First-principles data

Calculations on the rubidium rhodium telluride RbRhTe₂ (space group R-3m) (constrained to the KRhTe₂ lattice) with LAK yield a theoretical smallest direct gap of 0.973 eV.

With LDA, we obtain for the indium aluminum sulfide In₃AlS₆ (space group Cm) (at a pressure of 4 GPa) a theoretical smallest direct gap of 0.801 eV.

Calculations on HfAuGa (space group F-43m) with PBEsol0 yield a theoretical smallest direct gap of 1.947 eV.

With RS-DDH, we obtain for Ca2SnF8 (space group C2/m) a theoretical smallest direct gap of 10.13 eV.

Calculations on Ba4CaTe5 (space group R-3m) with r2SCAN yield a theoretical smallest direct gap of 2.399 eV.

With DSH, we obtain for magnesium metastannate (space group P2₁/m) a theoretical smallest direct gap of 6.005 eV.

With GW (G0W0 from HSE06), we obtain for K2CaTiS4 (space group P2/m) a theoretical smallest direct gap of 2.063 eV.

As measured, unstrained WSe2 (2H, P63/mmc) has a smallest direct gap of 1.78 eV (single crystal, 117 K, A exciton series limit, n = 2 to 5, thickness above 200 nm, exciton absorption series). Calculations on 3R-tungsten(IV) selenide (+1% (0001) biaxial strain) with RS-DDH yield a theoretical smallest direct gap of 1.866 eV.

Measurements on SrHfO3 (Pnma) find a band gap of 6.1 eV (film, spectroscopic ellipsometry). With LC-ωPBE, we obtain for tetragonal strontium hafnium oxide (+1.5% (110) biaxial strain) a theoretical smallest direct gap of 11.13 eV.

Calculations on B₂PSb (space group R3m) (under uniaxial strain of +0.5% in the [0001] direction) with TASK yield a theoretical smallest direct gap of 1.304 eV.

With HISS, we obtain for the francium potassium lutetium iodide Fr₂KLuI₆ (space group Fm-3m) a theoretical smallest direct gap of 4.859 eV.

Experiment gives Al2O3 (hR10, R-3c) at ambient pressure a band gap of 8.7 eV (ceramic, >99% purity). Calculations on θ-aluminum(III) oxide (space group C2/m) (at a pressure of 4.5 GPa) with HSE06 yield a theoretical smallest direct gap of 7.106 eV.